{"formula": "MoPt2", "sg": "Immm", "case": "at 12 GPa", "xc": "DFT-HSE06", "electronic DOS in a window of about ±0.2 eV centered on the Fermi energy [states/eV per atom]": 0.461, "average v_F [10⁵ m/s]": 6.793}
{"formula": "AlC4CuN4", "sg": "P-43m", "xc": "DFT-HSE06", "atomic volume [Å3/atom]": 20.2}
{"formula": "Ni3N", "sg": "P6322", "case": "+0.5% uniaxial strain along [1-100]", "xc": "DFT-HSE06", "electronic DOS in a window of about ±0.2 eV centered on the Fermi energy [states/eV per atom]": 0.327}
{"formula": "Fe3Mn8Nb", "sg": "P3m1", "xc": "DFT-r2SCAN", "remark": "doubtful: it relaxed to a cell whose proportions differ from the given one's by over 8%", "bulk modulus B [GPa]": 76}
{"formula": "MoNbTaW", "sg": "F-43m", "case": "+2.25% uniaxial strain along [001], other dimensions held", "xc": "DFT-r2SCAN", "electronic DOS in a window of about ±0.2 eV centered on the Fermi energy [states/eV per atom]": 0.676, "average v_F [10⁵ m/s]": 7.062, "energy relative to the unstrained structure [meV per atom]": 9.208, "applied uniaxial stress (σ > 0 for tension) [GPa]": 7.792}
{"formula": "CsGdSSe", "sg": "P2/m", "xc": "DFT-PBEsol", "arithmetic mean of the Voigt and Reuss shear moduli [GPa]": 23.68, "Hill Young's modulus E_H [GPa]": 59.32, "highest spin moment of any atom [Bohr magnetons]": 6.930, "Poisson's ratio (Hill)": 0.253, "longitudinal sound velocity v_l (polycrystalline) [km s⁻¹]": 3.607, "transverse wave speed c_T in a polycrystalline solid [km s⁻¹]": 2.076}
{"formula": "VNi2Ge", "sg": "I4/mmm", "xc": "DFT-PBEsol", "electronic DOS in a window of about ±0.2 eV centered on the Fermi energy [states/eV per atom]": 1.116, "average v_F [10⁵ m/s]": 1.743, "spin polarization ratio near the Fermi energy [%]": 32.29, "highest spin moment of any atom [Bohr magnetons]": 0.550}
{"formula": "AlAsCo2Ta2", "sg": "Fdd2", "xc": "DFT-r2SCAN", "atomic volume [Å3/atom]": 15.3}
{"formula": "AgI6Na", "sg": "P-1", "case": "+1.5% biaxial strain in the (001) plane", "xc": "GLLB-SC", "conduction-band effective mass [m0]": 1.23}
{"formula": "Co2FeSn", "sg": "P4/mmm", "xc": "RPA@PBEsol", "remark": "doubtful: it includes the strain energy of another functional's geometry", "heat of formation [eV per atom]": 0.02}
{"formula": "AgH6RbSi", "sg": "P312", "xc": "DFT-PBEsol", "heat of formation [eV per atom]": 0.09}
{"formula": "Mn2Ti7", "sg": "C2/m", "case": "-0.8% biaxial strain in the (001) plane", "xc": "DFT-PBEsol", "electronic DOS in a window of about ±0.2 eV centered on the Fermi energy [states/eV per atom]": 1.066, "energy relative to the unstrained structure [meV per atom]": 1.668, "average in-plane stress (tensile positive) [GPa]": -2.112}
{"formula": "Pb3Pd4Sr2Zn", "sg": "P-4m2", "xc": "OFR2", "heat of formation [eV per atom]": -0.50}
{"formula": "BaPbHgO2Br2", "sg": "Cm", "xc": "vdW-DF-C09", "heat of formation [eV per atom]": -1.72}
{"formula": "AsBiGa4PSb", "sg": "Pm", "xc": "r2SCAN0", "remark": "doubtful", "calculated minimum direct band gap [eV]": 0.518}
{"formula": "rock-salt NiO", "case": "+0.8% biaxial strain in the (001) plane", "xc": "WC", "remark": "not the ground state", "electronic DOS in a window of about ±0.2 eV centered on the Fermi energy [states/eV per atom]": 0.709, "average v_F [10⁵ m/s]": 3.065, "spin polarization ratio near the Fermi energy [%]": -5.48, "highest spin moment of any atom [Bohr magnetons]": 1.299, "experimental value": "unstrained NiO (rocksalt (cubic), antiferromagnetic, Fm-3m): ordered moment 1.77 μB (for Ni)"}